- TiMn2Co4Sb3 [I-4m2]: DFT (r2SCAN) (remark: the magnetic order is undecided) site magnetic moment (max.) 3.60 μ_B, Js 0.69 T, abs(P(EF)) 63 %, energetic preference for ferromagnetism over the lowest-lying alternative ordering 0.0 meV per magnetic atom
- TlAlO3 [Pnma]: r²SCAN+rVV10 magnetization M 0.00 μ_B/atom
- HfAl2 [I41/amd], (116) surface: DFT (r2SCAN) surface energy γ 1.67 J m-2
- alpha-PbO2-type GeO2: DFT (r2SCAN) atomic volume 9.1 A^3/atom [measured: GeO2 (P42/mnm): volume = 9.21 Å³/atom (diffraction)]
- CsRh4GeSiAs [P4/nmm]: DFT (r2SCAN) bulk modulus B 62 GPa
- Ag2BiCl2F3 [P-1], (001) face: DFT (r2SCAN) ionization energy 6.35 eV
- PbZn11Te8Se4 [P1]: r²SCAN+rVV10 shear modulus G 19 GPa, modulus of elasticity 51 GPa
- W2Tc6ZnSi15 [I4mm]: DFT (r2SCAN) ρ_calc 7.64 g/cm3, E_compound − E_competing phases 70 meV atom⁻¹, cohesive energy 5.61 eV/atom, density of states at the Fermi level 0.33 per eV per atom
- RaSnO3 [P63/mmc]: hybrid DFT (HSE06) calculated minimum direct band gap 3.23 eV, calculated SOC-corrected band gap 3.15 eV
- Ga20Sn5O39Te [Cm]: r²SCANh atomic volume 11.6 A^3/atom
- AgCu9Be5Si5Te20 [I-4], (310) face: r²SCAN+rVV10 (remark: may be polar) surface energy γ 0.58 J m-2
- orthorhombic Bi2SiO5 [Cmc21]: DFT (r2SCAN) heat of formation -1.98 eV/atom
- 4H-SrMnO3 [P63/mmc], (10-10) surface: DFT (r2SCAN) ionization energy 4.50 eV
- LaHf2NbN4 [R-3m]: DFT (r2SCAN) magnetization M 0.00 μ_B/atom
- Hf2PtN [Cmcm], (150) face: DFT (r2SCAN) surface energy γ 1.59 J m-2
- Li3Ti7Ir7Cu3Ga3Sb4 [R3], (0001) face: DFT (r2SCAN) (remark: may be polar) surface energy γ 1.59 J m-2
- W2MoSn [P4/nmm], (001) face: DFT (r2SCAN) surface energy γ 0.34 J m-2
- Al7Ta16NbO48 [Cm]: DFT (r2SCAN) ρ_calc 8.41 g/cm3, cohesive energy 7.14 eV/atom
- As2O5 [C2/c]: r²SCAN+rVV10 shear modulus G 63 GPa, modulus of elasticity 159 GPa
- SrO2 [Pna21]: hybrid DFT (HSE06) calculated minimum direct band gap 5.55 eV
- LiPb4GdTh6Cl36 [P3]: hybrid DFT (HSE06) calculated energy gap 4.92 eV
- LiRuAl2 [Fm-3m], (111) face: DFT (PBEsol) vacuum work function 3.48 eV
- EuAu2In4 [Pnma]: DFT (r2SCAN) ρ_calc 10.21 g/cm3, E_compound − E_competing phases -8 meV atom⁻¹, cohesive energy 3.18 eV/atom, density of states at the Fermi level 0.41 per eV per atom
- ThP2O7 [P-1], (110) face: DFT (r2SCAN) surface energy γ 0.70 J m-2
- BaMg2Al2TiSi2O12 [C2]: DFT (r2SCAN) magnetization M 0.00 μ_B/atom
- La2N3 [I-43d]: hybrid DFT (HSE06) calculated energy gap 0.77 eV
- L10 PdAu [P4/mmm]: DFT (r2SCAN) shear modulus G 43 GPa, modulus of elasticity 119 GPa
- AgVMoO5(TeO3) [P21/c]: DFT (r2SCAN) calculated energy gap 2.84 eV
- Mn2FeAl4Si2 [I4/mmm], (110) face, non-spin-polarized: DFT (r2SCAN) vacuum work function 4.39 eV
- CaY14HfON15 [P4mm]: r²SCAN+rVV10 γ (most stable face and termination) 2.44 J m-2
- MgBeHfO4 [Pnma]: DFT (r2SCAN) magnetization M 0.00 μ_B/atom
- Co2Cr3O12 [P213]: DFT (r2SCAN) bulk modulus B 89 GPa